PBEsol gives NiCuAl3 (P3m1) a resistivity–mean free path product in the basal plane of 13.05 10⁻¹⁶ Ω m², a c-axis resistivity–mean free path product of 17.76 10⁻¹⁶ Ω m², a Voigt-Reuss-Hill Poisson ratio ν_VRH of 0.225, a longitudinal sound velocity vl (polycrystalline) of 7.142 km s⁻¹, a polycrystalline transverse sound velocity of 4.256 km s⁻¹ and a Debye temperature ΘD from the average sound velocity of 582.8 K. PET-OMAD-S (machine-learned potential) gives K4HgP2 (R-3m) (remark: without LO-TO splitting) a maximum zone-center phonon frequency (no LO-TO splitting) of 327 cm^-1. In experiments on it, the highest zone-centre phonon is 341 cm⁻¹ (powder, far-infrared absorption). LDA gives zinc-blende aluminum arsenide an average volume per atom of 22.4 Å³ per atom. Experiment gives it a volume of 22.67 Å³/atom (diffraction). r2SCAN gives SnPbTe2 (P4/mmm, #123) (remark: doubtful: it includes the strain energy of another functional's geometry) a mixing energy relative to PbTe and SnTe in the Fm-3m structure of 7.587 meV/atom. PET-MAD-S 1.6 (machine-learned potential) predicts that WTiC (Cmmm, #65) (remark: without LO-TO splitting) has a maximum zone-center phonon frequency (no LO-TO splitting) of 797 cm^-1. r2SCAN gives AlB2-type niobium diboride a bulk resistivity at room temperature of 9.8 μΩ cm. Measurements on it find a resistivity of 32 μΩ cm (AlB2 type, 298 K). r2SCAN predicts that WTaCSi (Pmm2, #25) has a density of electronic states g(E) within roughly 0.2 eV on either side of the Fermi level of 0.392 states/eV per atom, an avg. Fermi velocity vF of 4.187 10⁵ m/s, an isotropically averaged Drude plasma energy of 4.231 eV and a ⟨ρλ⟩ (orientational average) of 15.15 10⁻¹⁶ Ω m². r2SCAN gives IrRhCu6 (P-6m2, #187) a density of electronic states g(E) within roughly 0.2 eV on either side of the Fermi level of 0.834 states/eV per atom. PBEsol predicts that NbRuRhCu (P4mm, #99) has an elastic stiffness c13 of 166.9 GPa, an elastic stiffness c33 of 414.8 GPa, an elastic stiffness c44 of 95.97 GPa, an isotropically averaged Drude plasma energy of 4.018 eV, a bare in-plane plasma frequency ωp,ab of 4.314 eV and a Drude ħω_p (c-axis component) of 3.349 eV. PET-OMAD-S (machine-learned potential) gives HfMoCN (P3m1, #156) a formation energy per atom of -0.73 eV atom⁻¹. PBEsol gives TaSiC2 (P3m1, #156) a lowest optical-branch frequency at the BZ center (negative for an imaginary mode) of 58.05 cm^-1. PET-OMat-S (machine-learned potential) gives Ta3NbC4 (P4/mmm) (remark: without LO-TO splitting) a maximum zone-center phonon frequency (no LO-TO splitting) of 600 cm^-1. PBEsol predicts that InBN2 (P-4m2, #115) (-1% biaxial strain parallel to (001)) (remark: without LO-TO splitting) has a maximum zone-center phonon frequency (no LO-TO splitting) of 893 cm^-1. rigid-ion Morse (force field) gives layered α-lithium aluminum oxide (+1.6% biaxial strain parallel to (11-20)) a strain energy per atom of 4.500 meV/atom and an average in-plane stress (tensile positive) of 5.508 GPa. PBEsol predicts that GaBAs2 (P-4m2) has an average volume per atom of 17.8 Å³ per atom. PBEsol predicts that ordered Ga0.5In0.5N (R3m, #160) has a bulk elastic modulus of 155 GPa. PBE predicts that 2H-copper indium oxide (P63/mmc, #194) has a computed bandgap of 0.37 eV. LDA gives Cu3Au-type Pt3Sn (P = 6 GPa) a density of electronic states g(E) within roughly 0.2 eV on either side of the Fermi level of 0.291 states/eV per atom and an avg. Fermi velocity vF of 3.256 10⁵ m/s. PBEsol gives akimotoite (magnesium metasilicate) (P = 9 GPa) (remark: doubtful) a harmonic average of the effective mass of holes over crystal directions of 2.340 m0. PBE predicts that beryllium (Be) (P63/mmc, #194) has a density of electronic states g(E) within roughly 0.2 eV on either side of the Fermi level of 0.060 states/eV per atom, an isotropically averaged Drude plasma energy of 5.595 eV, a bare in-plane plasma frequency ωp,ab of 5.989 eV, a Drude ħω_p (c-axis component) of 4.709 eV, a ⟨ρλ⟩ (orientational average) of 19.81 10⁻¹⁶ Ω m² and a resistivity–mean free path product in the basal plane of 17.74 10⁻¹⁶ Ω m². LDA gives antifluorite Li2Se (Fm-3m) (+1.5% biaxial strain in the (001) plane) a computed smallest direct gap of 3.316 eV. PBEsol predicts that cubic antiperovskite La3AlN has an average volume per atom of 25.5 Å³ per atom. PBEsol predicts that tetragonal chromium monoboride (I41/amd, #141) has an average volume per atom of 8.1 Å³ per atom. Experiment gives CrB (Cmcm) a volume of 8.50 Å³/atom (diffraction). PET-OMat-S (machine-learned potential) gives W2Al3 (I4/mmm, #139) a Voigt–Reuss–Hill shear modulus of 60.31 GPa, a VRH Young's modulus of 159.9 GPa, an elastic stiffness c11 of 173.4 GPa, an elastic stiffness c12 of 143.4 GPa, an elastic stiffness c13 of 121.9 GPa and an elastic stiffness c33 of 270.0 GPa. PBEsol predicts that potassium tetrabromopalladate(II) (K2PdBr4) (P4/mmm, #123) (uniaxial [001] strain of +3%) has a lowest optical-branch frequency at the BZ center (negative for an imaginary mode) of 44.92 cm^-1. r2SCAN gives CsCl-type LuAu (+3% biaxial strain parallel to (001)) a density of electronic states g(E) within roughly 0.2 eV on either side of the Fermi level of 0.467 states/eV per atom, an avg. Fermi velocity vF of 7.579 10⁵ m/s, an isotropically averaged Drude plasma energy of 6.154 eV, a bare in-plane plasma frequency ωp,ab of 6.225 eV, a Drude ħω_p (c-axis component) of 6.008 eV and a ⟨ρλ⟩ (orientational average) of 11.03 10⁻¹⁶ Ω m². HSE06@PBE predicts that InAlP2 (P-4m2) has a computed bandgap of 2.26 eV. Measurements on Al0.5In0.5P (alloy, F-43m) find a smallest direct gap of 2.69 eV (film, 5 K). PBEsol predicts that vacancy-ordered double perovskite rubidium hexachlorostannate (P = 1 GPa) has a lowest optical-branch frequency at the BZ center (negative for an imaginary mode) of 32.94 cm^-1. PBEsol predicts that Al2BP3 (I-4m2) (remark: doubtful) has a c-axis phonon thermal conductivity κph at T = 300 K of 34.74 W/(m K). PBEsol predicts that BaSi4 (I4/mmm, #139) has a formation energy per atom of -0.20 eV atom⁻¹. PET-MAD-S 1.6 (machine-learned potential) gives LaRuC (P4/nmm, #129) a formation energy per atom of -0.09 eV atom⁻¹. SCAN predicts that magnesium phosphide (Mg3P2) (P-3m1, #164) has an effective mass of electrons of 0.34 m0.